## Ba2BiTaO6 in C2/m, +2% biaxial strain in the (100) plane
GLLB-SC results
calculated smallest direct gap: 4.345 eV
measured: Ba2BiTaO6 (R-3): band gap = 3.2 eV (film, 40 nm, optical absorption)

## MoWSi2C4 in #156
r2SCAN+SOC results
formation energy: 0.13 eV per atom

## InGa2Al2As5 in Cm
PET-OMat-S (machine-learned potential) results
lowest optical phonon at the zone centre (negative if imaginary): 50.80 cm⁻¹

## BiGaO3 in #8, at 12 GPa
r2SCAN meta-GGA results
long-wavelength refractive index (mean over directions): 2.351

## rhombohedral perovskite LaGaO3, +1.2% uniaxial strain along [1-100]
r2SCAN meta-GGA results
lattice constant c: 13.32 Å
density: 7.194 g/cm³
mean distance to the nearest neighbour: 2.067 Å
shortest distance from La to its first shell of neighbours: 2.431 Å
longest distance from La to its first shell of neighbours: 2.435 Å
mean transverse strain: -0.353 %
measured: unstrained LaGaO3 (high-temperature, LaAlO3 type, R-3c): a = 5.579, c = 13.54 Å (high-temperature phase, hexagonal axes); unstrained LaGaO3 (perovskite, Pnma): density = 7.208 g/cm³ (from unit-cell volume)

## Ta3MnRh4 in I4/mmm
MS1 results
volume: 15.0 Å³ per atom

## Hf4InGa in #12
DFT (PBEsol) results
remark: without LO-TO splitting
highest zone-center phonon: 192 cm⁻¹

## ScInZnSe3 in #63, +1% biaxial strain in the (010) plane
HSE06 hybrid DFT results
calculated smallest direct gap: 2.046 eV
energy relative to the unstrained cell: 1.317 meV/atom
mean in-plane stress, positive in tension: 0.825 GPa

## Sn2Se in #63, at 2 GPa
rVV10 results
volume: 32.0 Å³ per atom

## NiPdZn5 in #123
DFT (PBEsol) results
calculated band gap: 0.00 eV

## MgNiTh2N4 in Pmm2, +4.5% shear strain between [001] and [100]
r2SCAN meta-GGA results
remark: without LO-TO splitting
highest zone-center phonon: 602 cm⁻¹

## HfMo in #35
HSE06 hybrid DFT results
remark: doubtful: it includes the strain energy of another functional's geometry
formation energy: 0.18 eV per atom

## romarchite (SnO)
optB88-vdW results
lowest optical phonon at the zone centre (negative if imaginary): 111.7 cm⁻¹

## CaCo2Si2 in #139, +3% uniaxial strain along [110], other dimensions held
DFT (PBEsol) results
lowest optical phonon at the zone centre (negative if imaginary): 194.4 cm⁻¹

## Al2In2BiAsSb2 in #42
DFT (PBEsol) results
remark: without LO-TO splitting
highest zone-center phonon: 319 cm⁻¹

## Mn2FeAl in #216
HSE06 hybrid DFT results
formation energy: 0.04 eV per atom